Simulation summary

1. MnFe3 in P4/mmm: r2SCAN (remark: doubtful: the cell isn't fully relaxed) N(E) within ~0.2 eV of EF 1.168 states/eV per atom, mean Fermi velocity ⟨vF⟩ 2.917 10⁵ m/s, degree of spin polarisation around EF -27.50 %, maximum atom-resolved spin moment 2.960 μB, ΔE (vs. C2/m phase) -500.7 meV per atom
2. rhombohedral FeRuBi2O6 in R3, +1% (0001) biaxial strain: HSE06 (remark: doubtful) calculated band-gap energy 0.00 eV
3. monoclinic ordered CdTe0.25Se0.25S0.5 in Cm: PBEsol average electron effective mass 0.07 m₀
4. Cu2O in Cmcm: revPBE (remark: doubtful: it includes the strain energy of another functional's geometry) formation enthalpy -0.24 eV atom⁻¹; vs experiment: Cu2O (cuprite, Pn-3m): formation enthalpy = -40.3 kcal/mol (298 K)
5. tetragonal ordered Ge0.5Si0.5C in P-4m2: SevenNet-0+D3(BJ) (machine-learned potential) cell volume per atom 11.1 Å³/atom
6. monoclinic Hf2In2O7 in C2/m, +1.5% shear deformation between [010] and [100]: PBE mean nearest-neighbour (NN) spacing 2.000 Å
7. monoclinic ordered K0.5Na0.5H2N in Pm, pressure: 1.5 GPa: LDA average electron effective mass 0.39 m₀
8. monoclinic Al3CuLi2O6 in C2/m: PBE (remark: doubtful) direction-averaged hole mass mh (harmonic mean) 3.485 m₀
9. simple cubic Ge in Pm-3m: PBE density ρ 6.063 g/cm3, mean nearest-neighbour (NN) spacing 2.710 Å, lattice constant a 2.710 Å, average distance from the Ge site to its 6 nearest neighbors 2.710 Å; vs experiment: Ge (diamond, Fd-3m): density = 5.36 g/cm³ (293 K)
10. CoVN2 in R-3m: MACE-MPA-0 (machine-learned potential) min. optical phonon freq. at Γ (imag. as negative) -188.8 cm⁻¹
11. trigonal W2Ti in P-3m1: PBEsol in-plane ρλ product 6.438 10⁻¹⁶ Ω m², c-axis resistivity scaling figure of merit (ρ0λ) 7.190 10⁻¹⁶ Ω m²
12. Ru3Sn2 in R-3m: PBEsol cell volume per atom 17.4 Å³/atom
13. cubic AlPdCuAg in F-43m, at the lattice parameters of AgCuPdSn: PBEsol mean nearest-neighbour (NN) spacing 2.744 Å, average distance from the Al site to its 8 nearest neighbors 2.744 Å
14. trigonal TiCoTa in P3m1: AM05 magnetic moment per atom 0.17 μB/atom
15. monoclinic Ge2SnN4 in Pm: PET-OMat-S (machine-learned potential) (remark: without LO-TO splitting) highest Γ-point phonon frequency 843 cm⁻¹
16. ordered In0.75Ga0.25Se0.75S0.25, 2D form, ε_biax = +1.2% in plane: vdW-DF2 (remark: doubtful) ionization potential 5.96 eV
17. PbMgSeTe in P3m1: PET-OMat-S (machine-learned potential) GH 2.49 GPa, Young's modulus E in the Hill approximation 7.27 GPa, elastic stiffness coefficient c11 38.52 GPa, elastic stiffness coefficient c12 27.57 GPa, elastic stiffness coefficient c13 29.36 GPa, elastic stiffness coefficient c33 36.37 GPa
18. SnSi4C5 in R3m: WC (remark: doubtful: the gap is so narrow that the bands may be inverted) direction-averaged hole mass mh (harmonic mean) 0.566 m₀
19. P-gold(I) bromide, +2% uniaxial strain parallel to [100]: PBE+D3(BJ) cell length c 12.26 Å, density ρ 8.397 g/cm3, mean nearest-neighbour (NN) spacing 2.482 Å, min. Br–1NN distance 2.482 Å, largest Br–ligand distance in the first coordination shell 2.482 Å, ⟨ε⊥⟩ -0.825 %; vs experiment: unstrained AuBr (P42/ncm): a = 4.296, c = 12.146 Å (diffraction); unstrained AuBr (tetragonal): density = 8.2 g/cm³ (298 K)
20. tetragonal Sn2LaKO6 in I-42m, -1.5% (001) biaxial strain: MACE-MPA-0 (machine-learned potential) cell volume per atom 13.4 Å³/atom
21. rhombohedral ferric oxide in R-3c: PBEsol (remark: doubtful: the run may have ended in a false, metastable or unconverged electronic or spin state) cell volume per atom 8.6 Å³/atom; vs experiment: volume = 10.06 Å³/atom (diffraction)
22. HgZnSSe in R3m, -1% biaxial strain in the (0001) plane: PBEsol elastic strain energy 1.467 meV per atom, average in-plane normal stress (+ tensile, − compressive) -0.998 GPa
23. monoclinic iron(III) tantalate in P2/c: LDA (remark: doubtful: it includes the strain energy of another functional's geometry) ΔE (vs. P21/c phase) -41.84 meV per atom
24. BaCoFeF7 in C2: PBE+U magnetic moment per atom 0.00 μB/atom